MnNiZn2Te4 (space group Pmm2, No. 25) was studied in PET-OMat-S (machine-learned potential) (remark: without LO-TO splitting), where its highest optical phonon frequency at Γ equals 203 cm⁻¹.
MgO (space group P42/mnm) (+1% uniaxial strain along [001]) was studied in PBE, where its cell volume per atom equals 13 Å3/atom. In the lab, unstrained MgO (Fm-3m) shows a volume of 9.34 Å³/atom (diffraction).
Within WC, InBSb2 (space group P3m1, No. 156) (at 6 GPa) is found to have a DOS within ~0.2 eV of EF of 0.449 states/eV per atom and a ⟨vF⟩ of 7.736 10⁵ m/s.
Within LDA, MgCdSn2Se4 (space group P2/m, No. 10) is found to have a cell volume per atom of 24 Å3/atom.